Simulation summary

Calculations on Ga2ScAlO6 (R3) with DFT-r2SCAN yield an incompressibility of 221 GPa.

With DFT-HSE06, we obtain for Ca4ZnCu5Al2 (Amm2) a heat of formation of -0.2 eV atom⁻¹.

Calculations on an I-on-Te substitution in Y4C2Te (P21/m) (1 out of 4) with DFT-PBEsol yield a DOS within ~0.4 eV of EF of 0.521 states/eV per atom.

With DFT-PBEsol, we obtain for NiAu4Sn10 (R-3m) (remark: without LO-TO splitting) a highest phonon wavenumber at q = 0 (without LO–TO splitting) of 172 cm-1.

With DFT-HSE06, we obtain for a (311)-oriented surface of ceria (CeO2) (9.8 Å slab) a calculated energy band gap of 3.6 eV. Measurements on bulk CeO2 (fluorite, Fm-3m) find a band gap of 3.23 eV (diffuse reflectance).

Calculations on Zr2Fe3Si (P63/mmc) with MACE-MPA-0 (machine-learned potential) yield a heat of formation of -0.5 eV atom⁻¹.

With DFT-PBEsol, we obtain for a (110)-oriented surface of ordered Zr0.75Ti0.25Rh (P4/mmm) (11.0 Å slab) a γ_surf of 1.8 J m-2.

Calculations on a Ga-on-In substitution in NbIn (I4/mmm) (1 out of 12) with DFT-HSE06 (remark: doubtful: the cells may differ in a second way, such as a distortion that only some of them made, so their differences needn't come from the stated change) yield a DOS within ~0.4 eV of EF of 0.436 states/eV per atom.

Calculations on a Se-on-Sb substitution (site 4 of 6) in ordered In0.625Al0.375Sb (Amm2) (1 out of 16) with DFT-r2SCAN yield a cell parameter a of 4.532 Å, a b of 9.081 Å, a cell parameter along the c axis of 25.51 Å, a doped-site bond distance d_avg, averaged over the 4 nearest neighbours of 2.701 Å and a relative change in volume per atom of -0.297 %.

With DFT (LDA), we obtain for a (11-20)-oriented surface of CdZn4SeTe4 (R3m) (4.3 Å slab) a calculated energy band gap of 2.5 eV.

Calculations on the (100) surface of Pd8InAl2 (C2/m) (19.3 Å film) with DFT-r2SCAN yield a γ_surf of 1.7 J m-2.

Calculations on the (110) surface of ZnInSn (F-43m) (4.6 Å film) with HISS yield a calculated energy band gap of 0.0 eV.

With DFT-r2SCAN, we obtain for a (001)-oriented surface of TaTi2O6 (P42/mnm) (8.9 Å slab) a γ_surf of 1.3 J m-2.

Calculations on MgYCu2 (Fm-3m) with SevenNet-l3i5 (machine-learned potential) yield a heat of formation of -0.2 eV atom⁻¹.

With r2SCAN+rVV10, we obtain for a (110)-oriented surface of Ag2Cu3F8 (C2/m) (15.3 Å slab) (remark: doubtful: it includes the strain energy of another functional's geometry) a γ_surf of 0.4 J m-2.

With r2SCAN-L, we obtain for a neutral Ti vacancy (8-fold site) in Ti5In3 (P63/mcm) (32-atom cell) a DOS within ~0.4 eV of EF of 1.267 states/eV per atom.

With DFT-r2SCAN, we obtain for a neutral Ti vacancy defect (13-fold site) in Ti6CuGa2 (P-62m) (simulation box of 27 atoms) a DOS within ~0.4 eV of EF of 1.019 states/eV per atom.

With DFT-PBEsol, we obtain for a neutral S vacancy in NiPS (Pca21) (24-atom cell) a DOS within ~0.4 eV of EF of 0.519 states/eV per atom.

Calculations on CoPd2Ni (P-6m2) with DFT-PBEsol yield a DOS within ~0.4 eV of EF of 1.302 states/eV per atom, a spin polarization near the Fermi level of -69.68 % and a max. atomic spin moment ms of 2.000 μ_B.

With DFT-PBEsol, we obtain for Al2BAs3 (Imm2) a heat of formation of -0.2 eV atom⁻¹.

Calculations on the (100) surface of CaCo2SiP (I4mm) (3.8 Å film) with PBEsol+DMFT yield a calculated energy band gap of 0.0 eV.

Calculations on the (110) surface of SrLaAuGe (F-43m) (5.3 Å film) with PET-OMat-S (machine-learned potential) yield a γ_surf of 0.5 J m-2.

Calculations on an As-on-Te substitution (site 2 of 3) in ordered Sb2Se1.5Te1.5 (Cm) (1 out of 9) with DFT (LDA) yield a calculated energy gap between occupied and unoccupied states of 0.000 eV.

With DFT-HSE06, we obtain for a S-on-O substitution (next to 2 Sn) in Ruddlesden-Popper Ba2SnO4 (I4/mmm) (1 out of 20) a calculated largest Eg near the Fermi energy of 3.908 eV and a calculated energy gap between occupied and unoccupied states of 3.908 eV.

With r2SCAN+D3(BJ), we obtain for a (010)-oriented surface of CdZn3Se2Te2 (Cm) (6.3 Å slab) a γ_surf of 0.4 J m-2.

Calculations on InAl2P2As (P63mc) with DFT (LDA) yield an electron effective mass m* of 0.31 m0.

With HISS, we obtain for a (001)-oriented surface of Ta6Mo5Co (Immm) (13.5 Å slab) (remark: doubtful: it includes the strain energy of another functional's geometry) a γ_surf of 3.4 J m-2.

With DFT-HSE06, we obtain for trigonal Na3InCl6 a calculated largest Eg near the Fermi energy of 5.360 eV and a calculated energy gap between occupied and unoccupied states of 5.360 eV.

With optPBE-vdW, we obtain for an Ag-on-Au substitution (site 3 of 4) in Au4Ga3Sb3 (P3m1) (1 out of 12) a DOS within ~0.4 eV of EF of 0.374 states/eV per atom.

Calculations on a (110)-oriented surface of CsLiSeO4 (F-43m) (14.4 Å slab) with DFT-HSE06 yield a VBM depth below vacuum of 7.7 eV.

Calculations on the (010) surface of MgZr3Pt2PdAl2 (Amm2) (18.6 Å film) with r2SCAN+SOC yield an electron work function of 3.9 eV.

Calculations on CaMgAg5 (I-4m2) with PET-OMat-S (machine-learned potential) (remark: without LO-TO splitting) yield a highest phonon wavenumber at q = 0 (without LO–TO splitting) of 265 cm-1.